At the DFT (PBEsol) level, ZnBa2 (space group #140) shows an incompressibility of 16 GPa.

At the DFT (PBEsol) level, NiB (space group #62) shows a cell volume per atom of 8 Å³/atom. In the lab, NiB (Cmcm) shows a volume of 8.02 Å³/atom (diffraction).